Computed values

Compound  Space group  System  Functional  Remark  Result  measured
GeSi2C2Sn  P3m1  -  rVV10  -  density of electronic states g(E) within roughly 0.2 eV on either side of the Fermi level 0.316 states/eV per atom  -
CoAgAl2  P4/mmm  -2.4% biaxial strain parallel to (001)  PBEsol  -  density of electronic states g(E) within roughly 0.2 eV on either side of the Fermi level 0.387 states/eV per atom; spin polarisation in the vicinity of the Fermi level 19.00 %; maximum local spin moment 0.412 Bohr magnetons; elastic strain energy 6.351 meV atom⁻¹; ⟨σ_∥⟩ (tension positive) -3.168 GPa  -
antimony arsenide  R3m  +3% [11-20]/[0001] shear strain  LDA  -  density of electronic states g(E) within roughly 0.2 eV on either side of the Fermi level 0.076 states/eV per atom; elastic strain energy 3.386 meV atom⁻¹; shear stress 1.410 GPa  -
PtPdSi4  R-3m  +3% shear strain between [1-100] and [0001]  PBE  -  density of electronic states g(E) within roughly 0.2 eV on either side of the Fermi level 0.447 states/eV per atom; shear stress -0.403 GPa  -
HfTiN2  P-6m2  fixed HfZrN2 cell  LDA  -  density of electronic states g(E) within roughly 0.2 eV on either side of the Fermi level 0.327 states/eV per atom  -
Ag3In3AuSb  Pmm2  -  PBE+SOC  doubtful: the k-mesh, or the interpolation on it, may be too coarse  density of electronic states g(E) within roughly 0.2 eV on either side of the Fermi level 0.330 states/eV per atom  -
AlIr  R-3m  on the lattice of AlCu  SCAN  -  density of electronic states g(E) within roughly 0.2 eV on either side of the Fermi level 0.430 states/eV per atom; mean magnitude of the group velocity on the Fermi surface 8.172 10⁵ m/s  -
Ag5CuGaSn  Pmm2  +1.5% [100] uniaxial strain  PBE  -  density of electronic states g(E) within roughly 0.2 eV on either side of the Fermi level 0.280 states/eV per atom; elastic strain energy 1.032 meV atom⁻¹; stress along the uniaxial loading direction (positive for tension) 1.236 GPa  -
Pd2GeSi  P21/m  -  PBE  -  density of electronic states g(E) within roughly 0.2 eV on either side of the Fermi level 0.288 states/eV per atom  -
PtCuSn2  P-3m1  -  PBEsol  -  density of electronic states g(E) within roughly 0.2 eV on either side of the Fermi level 0.364 states/eV per atom; mean magnitude of the group velocity on the Fermi surface 9.166 10⁵ m/s  -
CuAl2-type dimolybdenum boride  -  +2% (001) biaxial strain, out-of-plane dimension fixed  r2SCAN  -  density of electronic states g(E) within roughly 0.2 eV on either side of the Fermi level 0.702 states/eV per atom; elastic strain energy 20.15 meV atom⁻¹; ⟨σ_∥⟩ (tension positive) 12.67 GPa  -
Mg7Ti  P-6m2  -0.75% biaxial strain parallel to (0001)  PBE  -  density of electronic states g(E) within roughly 0.2 eV on either side of the Fermi level 0.657 states/eV per atom; spin polarisation in the vicinity of the Fermi level 8.39 %; maximum local spin moment 1.019 Bohr magnetons; elastic strain energy 0.905 meV atom⁻¹; ⟨σ_∥⟩ (tension positive) -0.768 GPa  -
Cu3ZnO4  Pmm2  -  LDA+U  -  density of electronic states g(E) within roughly 0.2 eV on either side of the Fermi level 0.426 states/eV per atom  -
CaFe2PAs  I4mm  -  PBE  -  density of electronic states g(E) within roughly 0.2 eV on either side of the Fermi level 0.449 states/eV per atom  -
HfWCN  P4/mmm  -  PBE  -  density of electronic states g(E) within roughly 0.2 eV on either side of the Fermi level 0.416 states/eV per atom; mean magnitude of the group velocity on the Fermi surface 7.055 10⁵ m/s  -
GaB2N2As  P3m1  fixed GaB2N2P cell  PBEsol  -  density of electronic states g(E) within roughly 0.2 eV on either side of the Fermi level 0.068 states/eV per atom  -
rock-salt hafnium nitride  -  1.5 GPa  PBEsol  -  density of electronic states g(E) within roughly 0.2 eV on either side of the Fermi level 0.298 states/eV per atom; mean magnitude of the group velocity on the Fermi surface 11.09 10⁵ m/s; directionally averaged bare plasma frequency 9.383 eV; ⟨ρλ⟩ (orientational average) 6.469 10⁻¹⁶ Ω m²  HfN (Fm-3m): plasma energy 8.01 eV (film, 295 K, Drude-Lorentz fit to published optical spectra)
NbWO4  P-6m2  -  PBE+D3(BJ)  -  density of electronic states g(E) within roughly 0.2 eV on either side of the Fermi level 0.435 states/eV per atom  -
TaWS4  Cm  -  r2SCAN+rVV10  -  density of electronic states g(E) within roughly 0.2 eV on either side of the Fermi level 0.379 states/eV per atom  -
AgCd  Pm-3m  -  PBEsol+D3(BJ)  -  density of electronic states g(E) within roughly 0.2 eV on either side of the Fermi level 0.236 states/eV per atom; mean magnitude of the group velocity on the Fermi surface 15.77 10⁵ m/s; Hill-averaged shear modulus G_H 26.26 GPa; VRH-averaged elastic modulus E 73.53 GPa; elastic stiffness constant C11 126.3 GPa; elastic stiffness constant C12 120.8 GPa  -
LiVNBr  P-6m2  4 GPa  PBE+D3(BJ)  -  density of electronic states g(E) within roughly 0.2 eV on either side of the Fermi level 0.439 states/eV per atom; spin polarisation in the vicinity of the Fermi level -8.22 %; maximum local spin moment 0.782 Bohr magnetons  -
FeCoPtNi  Pmmm  +3% [010]/[100] shear strain  LDA  -  density of electronic states g(E) within roughly 0.2 eV on either side of the Fermi level 0.777 states/eV per atom; mean magnitude of the group velocity on the Fermi surface 3.436 10⁵ m/s; spin polarisation in the vicinity of the Fermi level -29.29 %; maximum local spin moment 2.703 Bohr magnetons; elastic strain energy 6.055 meV atom⁻¹; shear stress 5.398 GPa  -
rock-salt zirconium nitride  Fm-3m  +1.5% (001) biaxial strain, out-of-plane dimension fixed  r2SCAN  -  density of electronic states g(E) within roughly 0.2 eV on either side of the Fermi level 0.335 states/eV per atom; mean magnitude of the group velocity on the Fermi surface 10.14 10⁵ m/s; elastic strain energy 10.39 meV atom⁻¹; ⟨σ_∥⟩ (tension positive) 9.162 GPa  -
rutile-type iridium oxide  -  -1.5% [001] uniaxial strain  PBEsol  -  density of electronic states g(E) within roughly 0.2 eV on either side of the Fermi level 0.466 states/eV per atom; elastic strain energy 3.867 meV atom⁻¹; stress along the uniaxial loading direction (positive for tension) -7.596 GPa  -
Ti2SiGe  C2/m  -1% biaxial strain parallel to (001)  r2SCAN  -  density of electronic states g(E) within roughly 0.2 eV on either side of the Fermi level 0.535 states/eV per atom; elastic strain energy 2.421 meV atom⁻¹; ⟨σ_∥⟩ (tension positive) -2.314 GPa  -
Hf2SnC MAX phase  P63/mmc  -  optB88-vdW  -  density of electronic states g(E) within roughly 0.2 eV on either side of the Fermi level 0.356 states/eV per atom  -
PdPb2  I4/mcm  +4.5% biaxial strain in the (001) plane, other dimensions held  r2SCAN  -  density of electronic states g(E) within roughly 0.2 eV on either side of the Fermi level 0.540 states/eV per atom; elastic strain energy 43.52 meV atom⁻¹; ⟨σ_∥⟩ (tension positive) 5.784 GPa  -
FeAuGa2  P4/mmm  -  PBEsol  -  density of electronic states g(E) within roughly 0.2 eV on either side of the Fermi level 0.487 states/eV per atom; mean magnitude of the group velocity on the Fermi surface 4.035 10⁵ m/s; Hill-averaged shear modulus G_H 17.00 GPa; elastic stiffness constant C11 243.8 GPa; elastic stiffness constant C12 98.04 GPa; elastic stiffness constant C13 134.5 GPa  -
niobium digermanide  I4/mmm  3 GPa  WC+SOC  -  density of electronic states g(E) within roughly 0.2 eV on either side of the Fermi level 0.308 states/eV per atom; mean magnitude of the group velocity on the Fermi surface 6.938 10⁵ m/s  -
Cd2Sn2S3Te  Pmmm  -  BLYP  -  density of electronic states g(E) within roughly 0.2 eV on either side of the Fermi level 0.194 states/eV per atom  -
PdCd3  Pm-3m  -  PBEsol  -  density of electronic states g(E) within roughly 0.2 eV on either side of the Fermi level 0.305 states/eV per atom; mean magnitude of the group velocity on the Fermi surface 12.19 10⁵ m/s; Hill-averaged shear modulus G_H 29.57 GPa; VRH-averaged elastic modulus E 80.97 GPa; elastic stiffness constant C11 122.4 GPa; elastic stiffness constant C12 93.49 GPa  -
Co4HfZrNi4  Cmmm  -  r2SCAN  -  density of electronic states g(E) within roughly 0.2 eV on either side of the Fermi level 0.952 states/eV per atom; spin polarisation in the vicinity of the Fermi level -51.38 %; maximum local spin moment 1.836 Bohr magnetons  -